Computed values

Compound & Space group & System & Theory & Remark & Result & experimental value \\
\hline
CuGeTi$_{2}$ & P4/mmm, tetragonal & +1% biaxial strain in the (001) plane & r²SCAN & without LO-TO splitting & highest phonon wavenumber at q = 0 (without LO–TO splitting) 324 cm^-1 & - \\
ordered ZnS$_{0.25}$Se$_{0.75}$ & Cm, monoclinic & - & r²SCAN+rVV10 & - & calculated band-gap energy 1.97 eV & - \\
Al$_{2}$PtRu$_{2}$Ti & Cmmm, orthorhombic & - & GGA-PBEsol & - & cell volume per atom 13.8 Å^3/atom & - \\
BiRb$_{2}$Te$_{4}$Y & P2/m, monoclinic & - & GW (G₀W₀@r²SCAN) & - & calculated minimum direct energy gap 2.515 eV & - \\
ordered Ta$_{0.2}$Nb$_{0.8}$ & R-3m, rhombohedral & - & r²SCAN & without LO-TO splitting & highest phonon wavenumber at q = 0 (without LO–TO splitting) 189 cm^-1 & - \\
GaMoSb & I4mm, tetragonal & - & TM & - & cell volume per atom 16.9 Å^3/atom & - \\
1T-tin diselenide & P-3m1, trigonal & +3.38% shear strain between [11-20] and [0001] & DFT-LDA & without LO-TO splitting & highest phonon wavenumber at q = 0 (without LO–TO splitting) 242 cm^-1 & - \\
AgGeHgNaSSe$_{3}$ & P1, triclinic & -1% biaxial strain in the (010) plane & GGA-PBEsol & - & calculated band-gap energy 0.33 eV & - \\
BaO$_{2}$ (barium peroxide) & Cmcm, orthorhombic & -3.6% uniaxial strain along [010], other dimensions held & B3LYP & doubtful: the k-points may have missed a band edge, or a crossing of bands & calculated band-gap energy 4.62 eV & - \\
ordered In$_{0.4}$Al$_{0.6}$N & I-4m2, tetragonal & on the lattice of In2Ga3N5 & GGA-PBEsol & - & lowest optical-branch frequency at the BZ center (negative for an imaginary mode) 90.35 cm^-1 & - \\
AgMnInSe3 & P1, triclinic & - & r²SCAN & - & G$_{Hill}$ 13.61 GPa; VRH Young's modulus 37.49 GPa; highest Gamma-point phonon wavenumber of the calculated cell 231.2 cm^-1; maximum site-projected spin moment 4.381 μ_B; Poisson's ratio ν$_{H}$ in the Hill approximation 0.377; speed of sound (longitudinal, polycrystalline) 3.618 km s⁻¹ & - \\
CdHgZn2Te4 & P-4m2 & - & SevenNet-l3i5 (machine-learned potential) & - & G$_{Hill}$ 15.15 GPa; VRH Young's modulus 40.21 GPa; C$_{11}$ 63.70 GPa; C$_{12}$ 19.04 GPa; C$_{13}$ 33.03 GPa; C$_{33}$ 50.83 GPa & - \\
BeSe (beryllium selenide) & P-3m1, trigonal & - & LDA (VWN) & - & calculated minimum direct energy gap 4.085 eV & BeSe (zincblende, F-43m): smallest direct gap 5.5 eV (direct gap at zone centre) \\
AgAlO2 & P63/mmc & +3% uniaxial strain along [0001] & PET-OMAD-S (machine-learned potential) & - & cell volume per atom 11.2 Å^3/atom & unstrained AgAlO2 (P63/mmc): volume 11.09 Å³/atom (diffraction) \\
LiCo2GaO4 & I-42m & - & MACE-MPA-0 (machine-learned potential) & not the ground state; without LO-TO splitting & highest phonon wavenumber at q = 0 (without LO–TO splitting) 565 cm^-1 & - \\
SSe$_{5}$Sn$_{3}$ & R3, rhombohedral & +2.4% shear strain between [1-100] and [11-20] & r²SCAN+D3(BJ) & - & calculated minimum direct energy gap 1.080 eV & unstrained SSe5Sn3 (alloy, P-3m1): optical gap 1.41 eV (300 K, piezoreflectance) \\
F$_{3}$NO$_{4}$Sn$_{3}$ & R3, rhombohedral & at 5 GPa & HISS & - & calculated band-gap energy 2.41 eV & - \\
S$_{4}$VW & Amm2, orthorhombic & - & r²SCAN+D3(BJ) & - & density 5.614 g cm⁻³; average nearest-neighbor distance ⟨d$_{NN}$⟩ 2.376 angstrom; cell parameter a 12.34 angstrom; length of lattice vector b 3.176 angstrom; cell parameter along the c axis 5.478 angstrom; avg. NN distance at the V site (6 neighbors) 2.351 angstrom & - \\
CGe$_{9}$ & R3m, rhombohedral & -1.6% uniaxial strain along [0001] & r²SCAN+rVV10 & - & cell volume per atom 20.3 Å^3/atom & - \\
Au$_{3}$CuNi$_{6}$Zn$_{2}$ & C2/m, monoclinic & - & PET-OMat-S (machine-learned potential) & - & v$_{t}$ (polycrystal) 2.029 km s⁻¹; Debye characteristic temperature from elastic data 288.7 K & - \\
In2CuAg & Pm & - & HISS & - & calculated band-gap energy 0.00 eV & - \\
Cd$_{3}$Mg$_{2}$S$_{4}$Se & R3m, rhombohedral & - & GGA-PBEsol & - & reciprocal of the direction-averaged inverse hole effective mass 0.388 m₀; G$_{Hill}$ 17.16 GPa; VRH Young's modulus 46.81 GPa; C$_{11}$ 86.05 GPa; C$_{12}$ 45.83 GPa & - \\
La2Br4ICl & Amm2 & - & HSE & doubtful: it relaxed to a cell whose proportions differ from the given one's by over 8% & speed of sound (longitudinal, polycrystalline) 1.952 km s⁻¹; v$_{t}$ (polycrystal) 1.114 km s⁻¹; Debye characteristic temperature from elastic data 110.8 K & - \\
Ca4NBiTe & Cmcm & - & r²SCAN & - & density 4.566 g cm⁻³; average nearest-neighbor distance ⟨d$_{NN}$⟩ 2.667 angstrom; cell parameter a 6.799 angstrom; length of lattice vector b 16.06 angstrom; cell parameter along the c axis 6.805 angstrom; avg. NN distance at the Bi site (9 neighbors) 3.353 angstrom & - \\
C$_{3}$Ta$_{5}$Ti & R3, rhombohedral & - & r²SCAN & - & phonon-limited basal-plane resistivity at 300 K 26.36 micro-ohm cm; ρ$_{ph}$(300 K) along c 27.00 micro-ohm cm; dimensionless electron–phonon coupling λ$_{el}$-ph 0.282; mean free path of electrons at 300 K 8.927 nm & - \\
ordered Ga$_{0.5}$Al$_{0.5}$N & P4/mmm, tetragonal & - & PBEsol on HSE06 bands with spin–orbit coupling & - & mean mobility of electrons over crystal directions at 300 K 1012 cm²/Vs; basal-plane electron mobility at 300 K 921.5 cm²/Vs; c-axis component of the electron mobility tensor at 300 K 1194 cm²/Vs; electron mobility (strain-plane average, 300 K) 1058 cm²/Vs; electron mobility μ$_{e}$ normal to the strain plane at 300 K 921.5 cm²/Vs & Ga0.5Al0.5N (alloy, P63mc): electron mobility 74 cm²/(V s) (film, 4.4e+18 carriers per cm³, n-type, Si-In co-doped), electron mobility 33.6 cm²/(V s) (film, doped, 1.4e+18 carriers per cm³, 295 K, Hall mobility, van der Pauw Hall effect) \\
Lu2VAsO8 & I-4m2, tetragonal & - & LDA+U & - & K$_{0}$ 162 GPa & - \\
Mn$_{2}$Nb$_{3}$Pd & P4/mmm, tetragonal & - & GGA-PBEsol & - & C$_{33}$ 341.6 GPa; C$_{44}$ 76.45 GPa; Poisson's ratio ν$_{H}$ in the Hill approximation 0.336; speed of sound (longitudinal, polycrystalline) 5.909 km s⁻¹; v$_{t}$ (polycrystal) 2.935 km s⁻¹; Debye characteristic temperature from elastic data 400.7 K & - \\
Cs$_{2}$MgPbS$_{2}$Se$_{2}$ & C2, monoclinic & - & HSE & - & cell volume per atom 32.9 Å^3/atom & - \\
Ti2FeCoAl8 & I4/mmm & - & GGA-PBEsol & - & formation energy -0.33 eV per atom & - \\
C$_{2}$NTi$_{3}$ & P-3m1, trigonal & +2.4% uniaxial strain along [1-100], other dimensions held & r²SCAN & - & N(E) within ~0.2 eV of E$_{F}$ 0.227 states/eV per atom; strain energy per atom 9.469 meV atom⁻¹; uniaxial normal stress (compression negative) 12.50 GPa & - \\
KHS (potassium hydrosulfide) & I4/m, tetragonal & - & GGA-PBEsol & - & calculated band-gap energy 3.34 eV & - \\